Crystal; Space group; Theory; Result; observed
AsI3 (arsenic triiodide); No. 148; r2SCAN+rVV10; volume 37.7 Å³/atom; volume 40.19 Å³/atom (diffraction)
AuAs2; No. 15; r2SCAN meta-GGA; "mean Bader charge (Au) -0.15 e; mean Bader charge (As) 0.08 e"; -